1. Ca3MgO4 [#65], -0.8% [001] uniaxial strain: DFT (r2SCAN) cell parameter a 6.612 Å, lattice parameter b 9.350 Å, cell parameter along the c axis 3.275 Å, density 3.420 g cm⁻³, average nearest-neighbor distance ⟨dNN⟩ 2.297 Å, distance from calcium to the closest atom in its first coordination shell 2.328 Å
2. Pb3CdSnS5 [#160], +0.5% [0001] uniaxial strain: hybrid DFT (HSE06) cell parameter a 4.117 Å, cell parameter along the c axis 50.78 Å, density 6.770 g cm⁻³, average nearest-neighbor distance ⟨dNN⟩ 2.891 Å, distance from tin to the closest atom in its first coordination shell 2.897 Å, maximum first-shell bond length around tin 2.912 Å
3. Mg2Cd3S4Se [#44]: DFT (r2SCAN) cell parameter a 4.138 Å, lattice parameter b 4.145 Å, cell parameter along the c axis 29.08 Å, density 3.950 g cm⁻³, average nearest-neighbor distance ⟨dNN⟩ 2.505 Å, distance from selenium to the closest atom in its first coordination shell 2.556 Å
4. RuB2 [Pmmn], +0.5% biaxial strain in the (100) plane: DFT (r2SCAN) cell parameter a 2.858 Å, lattice parameter b 4.666 Å, cell parameter along the c axis 4.059 Å, density 7.528 g cm⁻³, average nearest-neighbor distance ⟨dNN⟩ 1.934 Å, distance from boron to the closest atom in its first coordination shell 1.820 Å; vs lab value: RuB2 (Pmmn): a = 2.865, b = 4.645, c = 4.045 Å (diffraction, on the paper's own axes); unstrained RuB2 (Pmmn): density = 7.567 g/cm³ (X-ray)
5. nitrate of potash [#160]: DFT (r2SCAN) cell parameter a 5.455 Å, density 2.248 g cm⁻³, average nearest-neighbor distance ⟨dNN⟩ 1.565 Å; vs lab value: a = 5.487, c = 9.156 Å (diffraction); KNO3 (saltpeter, Pnma): density = 2.11 g/cm³ (283.8 K)
6. L12 HfPt3 [#221]: DFT (r2SCAN) cell parameter a 4.007 Å, density 19.71 g cm⁻³, average nearest-neighbor distance ⟨dNN⟩ 2.833 Å, average nearest-neighbor distance around Hf (CN = 12) 2.833 Å
7. PbGe3C2 [#156], external pressure of 5 GPa: DFT (r2SCAN) cell parameter a 3.608 Å, cell parameter along the c axis 9.043 Å, density 7.314 g cm⁻³, average nearest-neighbor distance ⟨dNN⟩ 2.035 Å, Pb-site bond length averaged over the 3 nearest neighbours 2.256 Å
8. La3PdAl3Si2 [#189]: DFT (r2SCAN) cell parameter a 7.217 Å, cell parameter along the c axis 4.452 Å, density 5.460 g cm⁻³, average nearest-neighbor distance ⟨dNN⟩ 2.865 Å
9. 1T-vanadium(IV) selenide: r2SCAN+D3(BJ) cell parameter a 3.401 Å, cell parameter along the c axis 6.081 Å, density 5.694 g cm⁻³, average nearest-neighbor distance ⟨dNN⟩ 2.489 Å, distance from selenium to the closest atom in its first coordination shell 2.489 Å, maximum first-shell bond length around selenium 2.489 Å; vs lab value: a = 3.355, c = 6.108 Å (1T trigonal, powder x-ray diffraction)
10. ordered Mg0.5Zn0.5O [#141], -2.4% [001] uniaxial strain: DFT (r2SCAN) cell parameter a 4.263 Å, cell parameter along the c axis 8.312 Å, density 5.351 g cm⁻³, average nearest-neighbor distance ⟨dNN⟩ 2.063 Å, distance from magnesium to the closest atom in its first coordination shell 2.048 Å, maximum first-shell bond length around magnesium 2.132 Å
11. Cs2Bi2O5 [P1]: DFT (PBEsol) cell parameter a 5.892 Å, density 6.093 g cm⁻³
12. Rb2PdF3Cl [#38]: DFT (r2SCAN) cell parameter a 3.805 Å, lattice parameter b 9.938 Å, cell parameter along the c axis 8.305 Å, density 3.911 g cm⁻³, average nearest-neighbor distance ⟨dNN⟩ 2.270 Å
13. Rh2PtCu3 [Amm2]: DFT (r2SCAN) cell parameter a 3.818 Å, lattice parameter b 3.760 Å, cell parameter along the c axis 10.87 Å, density 12.59 g cm⁻³, average nearest-neighbor distance ⟨dNN⟩ 2.574 Å, distance from platinum to the closest atom in its first coordination shell 2.630 Å
14. B1 strontium monoxide, external pressure of 8 GPa: DFT (PBEsol) cell parameter a 5.012 Å, density 5.467 g cm⁻³, average nearest-neighbor distance ⟨dNN⟩ 2.506 Å, distance from strontium to the closest atom in its first coordination shell 2.506 Å, maximum first-shell bond length around strontium 2.506 Å, dilatation ΔV/V -6.972 %; vs lab value: SrO (Fm-3m) at ambient pressure: a = 5.16 Å (powder, X-ray diffraction); SrO (cubic, Fm-3m) at ambient pressure: density = 4.99 g/cm³ (single crystal, 300 K)
15. Ag10PtAu [#69], +3% isotropic strain within the (100) plane: DFT (r2SCAN) cell parameter a 5.589 Å, lattice parameter b 8.532 Å, cell parameter along the c axis 17.79 Å, density 11.52 g cm⁻³, average nearest-neighbor distance ⟨dNN⟩ 2.795 Å, distance from gold to the closest atom in its first coordination shell 2.795 Å
16. KMg2Cd2P3 [#166]: hybrid DFT (HSE06) cell parameter a 4.323 Å, cell parameter along the c axis 35.47 Å, density 3.517 g cm⁻³, average nearest-neighbor distance ⟨dNN⟩ 2.657 Å
17. CaLaRhPt [#38]: DFT (r2SCAN) cell parameter a 4.214 Å, lattice parameter b 3.982 Å, cell parameter along the c axis 11.10 Å, density 8.508 g cm⁻³, average nearest-neighbor distance ⟨dNN⟩ 2.876 Å, average nearest-neighbor distance around Pt (CN = 9) 2.985 Å
18. KCuO [I4/mmm], -3% biaxial strain in the (001) plane: hybrid DFT (HSE06) cell parameter a 9.079 Å, cell parameter along the c axis 5.601 Å, density 3.414 g cm⁻³, average nearest-neighbor distance ⟨dNN⟩ 2.086 Å, distance from copper to the closest atom in its first coordination shell 1.814 Å, maximum first-shell bond length around copper 1.814 Å; vs lab value: unstrained KCuO (I4/mmm): a = 9.35, c = 5.44 Å (diffraction); unstrained KCuO (KAgO type, I-4m2): density = 3.32 g/cm³ (X-ray density)
19. φ-AgIn2 [#140], -1% isotropic strain within the (001) plane: DFT (r2SCAN) (remark: doubtful: the k-mesh, or the interpolation on it, may be too coarse) cell parameter a 6.784 Å, cell parameter along the c axis 5.788 Å, distance from silver to the closest atom in its first coordination shell 2.894 Å, maximum first-shell bond length around silver 2.943 Å, strain perpendicular to the (001) plane 0.916 %; vs lab value: unstrained AgIn2 (CuAl2 type, I4/mcm): a = 6.883, c = 5.615 Å
20. LiCaP [#129]: DFT (r2SCAN) cell parameter a 4.145 Å, cell parameter along the c axis 6.688 Å, density 2.254 g cm⁻³, average nearest-neighbor distance ⟨dNN⟩ 2.701 Å
21. ScIn2N3 [#156]: DFT (r2SCAN) cell parameter a 3.518 Å, cell parameter along the c axis 8.544 Å, density 5.742 g cm⁻³, average nearest-neighbor distance ⟨dNN⟩ 2.133 Å, distance from indium to the closest atom in its first coordination shell 2.162 Å, maximum first-shell bond length around indium 2.179 Å
22. Swarts reagent [#40]: HSE06+D3 cell parameter a 7.066 Å, lattice parameter b 7.455 Å, density 4.495 g cm⁻³, average nearest-neighbor distance ⟨dNN⟩ 1.967 Å; vs lab value: a = 7.26, b = 7.46, c = 4.95 Å (diffraction, on the paper's own axes), density = 4.379 g/cm³ (orthorhombic, 294 K)
23. La2Ru2GeSi [P4mm], at 8 GPa: DFT (r2SCAN) cell parameter a 4.213 Å, cell parameter along the c axis 6.769 Å, density 8.025 g cm⁻³, average nearest-neighbor distance ⟨dNN⟩ 2.626 Å, distance from germanium to the closest atom in its first coordination shell 2.479 Å, maximum first-shell bond length around germanium 2.479 Å
24. S [Cmme], at 4 GPa: HSE06+D3 cell parameter a 3.749 Å, lattice parameter b 9.160 Å, cell parameter along the c axis 4.790 Å, density 2.590 g cm⁻³, average nearest-neighbor distance ⟨dNN⟩ 1.853 Å, distance from sulfur to the closest atom in its first coordination shell 1.853 Å; vs lab value: S (S8 molecular solid, Fddd) at ambient pressure: density = 2.07 g/cm³ (298 K)